Computed values

According to PET-MAD-S 1.6 (machine-learned potential), GeYSbS₄ [I4̄m2, #119] has a volume per atom of 23.4 Å³ per atom.
According to GFN1-xTB (tight binding), Ge₅CSi₁₀ [P1, #1] has a computed E_gap of 0.00 eV.
According to PET-MAD-S 1.6 (machine-learned potential), MgCdZnS₃ [P3m1, #156] has a stiffness matrix element C44 of 38.53 GPa, a Poisson's ratio (Voigt–Reuss–Hill average) of 0.307, a speed of sound (longitudinal, polycrystalline) of 5.462 km s⁻¹, a polycrystalline transverse sound velocity of 2.881 km s⁻¹ and a Debye temperature from elastic constants of 365.7 K.
At the PBE0+D3(BJ) level, Ta₂O₅ [Cmmm, #65] (-1% strain applied along the [010] axis) shows a computed E_gap of 4.31 eV. In the lab, unstrained Ta2O5 (phase not stated) shows a band gap of 4.0 eV (approximate).
At the PBE level, PbMgSSe [P3m1, #156] shows a computed E_gap of 1.14 eV.
At the PBE level, LuAl₃N₄ [P3m1, #156] shows a hole eff. mass (directional harmonic avg.) of 0.977 mₑ.
At the PBE level, LiMgPdAu [F-43m] shows a wavenumber of the lowest-lying optical phonon at the Brillouin zone centre (negative if imaginary) of 123.2 cm⁻¹.
At the PBE+U level, Gd₂Os₂GaB₂ [C2/c, #15] shows a total magnetic moment per atom of 2.05 μB/atom.
At the PET-MAD-S 1.6 (machine-learned potential) level, In4AsN3 [P-43m] (+2.25% uniaxial strain along [111], other dimensions held) (remark: without LO-TO splitting) shows a maximum zone-center phonon frequency (no LO-TO splitting) of 466 cm⁻¹.
According to LDA, SrFe2HfO6 [R32] has a total magnetic moment per atom of 0.59 μB/atom.
According to GFN1-xTB (tight binding), w-BN [P6₃mc, #186] ((0001) biaxial strain, ε = +0.75%) (remark: without LO-TO splitting) has a maximum zone-center phonon frequency (no LO-TO splitting) of 1026 cm⁻¹. Measurements on unstrained BN (hexagonal, AA' stacking, P63/mmc) find a highest zone-centre phonon of 1367 cm⁻¹ (infrared spectroscopy).
According to PBE, Au₂PbSb₂ [Cmcm, #63] has a volume per atom of 32.0 Å³ per atom.
At the PET-OMAD-S (machine-learned potential) level, CsScSeTe [Fmmm, #69] (remark: without LO-TO splitting) shows a maximum zone-center phonon frequency (no LO-TO splitting) of 301 cm⁻¹.
At the PBEsol level, TlSe-type InGaSe2 [I4/mcm] (-0.75% biaxial strain in the (110) plane) shows an elastic strain energy of 0.716 meV atom⁻¹ and a mean in-plane stress (negative in compression) of -0.563 GPa.
At the vdW-DF-cx level, Y2O3 [P21/m] shows a volume per atom of 13.6 Å³ per atom. In the lab, Y2O3 (Ia-3) shows a volume of 14.91 Å³/atom (diffraction).
According to PBEsol, Ba₂TiTaO₆ [P4/mmm, #123] has a stiffness matrix element C33 of 318.3 GPa and a stiffness matrix element C44 of 104.0 GPa.
At the revTPSS level, VMn₂ [P3̄m1, #164] shows a N(EF) of 1.174 states/eV per atom and a mean magnitude of the group velocity on the Fermi surface of 3.297 10⁵ m/s.
According to LDA, rock-salt InSb ((001) biaxial strain, ε = +1.5%) (remark: without LO-TO splitting) has a maximum zone-center phonon frequency (no LO-TO splitting) of 122 cm⁻¹. In experiments on unstrained InSb (F-43m), the highest zone-centre phonon is 184.8 cm⁻¹.
At the r²SCAN level, Cu₃Se₂Te [P3m1, #156] shows an electronic density of states near the Fermi level (within about 0.4 eV) of 0.336 states/eV per atom.
According to r²SCAN, Na₄MoWO₈ [F4̄3m, #216] has a volume per atom of 13.3 Å³ per atom.
At the PBEsol level, Gd2BiO2 [I4/mmm] shows a formation energy from the elements of -2.75 eV atom⁻¹.
At the LDA level, Al3B5N8 [Pmm2] shows a computed min. direct gap of 2.901 eV.
At the LDA+U level, VSnS₄ [P3m1, #156] ((0001) biaxial strain, ε = -0.75%) shows a highest spin moment of any atom of 1.360 μ_B.
According to PET-OMAD-S (machine-learned potential), ScGa2Al2N5 [R3m] has a volume per atom of 11.6 Å³ per atom.
According to PBE, NaLiNb₂O₆ [R3, #146] has a computed min. direct gap of 3.280 eV.
According to GFN1-xTB (tight binding), Ti₂NbVN₄ [R3m, #160] ((101̄0) biaxial strain, ε = +1.5%) has an elastic strain energy of 4.300 meV atom⁻¹ and a mean in-plane stress (negative in compression) of 4.907 GPa.
According to HSE06, zinc-blende CuCl [F-43m] has a computed min. direct gap of 2.353 eV. In experiments on it, the band gap is 3.4 eV (0 K).
According to PBEsol, CoPdNi₂Ge₄ [Pm, #6] ((001) biaxial strain, ε = -3.6%) has an electronic density of states near the Fermi level (within about 0.2 eV) of 0.337 states/eV per atom, an elastic strain energy of 27.77 meV atom⁻¹ and a mean in-plane stress (negative in compression) of -9.125 GPa.
At the PBEsol level, HfTiGeSi₃ [C2, #5] (+0.5% strain applied along the [100] axis) shows a computed E_gap of 0.00 eV.
According to rev-vdW-DF2, GaInNSb [R3m, #160] has a volume per atom of 20.1 Å³ per atom.
According to r²SCAN, Tl₈C₄Te₂SeS [R3m, #160] ((112̄0) biaxial strain, ε = -2%) has a volume per atom of 25.1 Å³ per atom.
According to r²SCAN, WNbCN [R3m, #160] (remark: doubtful: it includes the strain energy of another functional's geometry) has a formation energy from the elements of -0.44 eV atom⁻¹.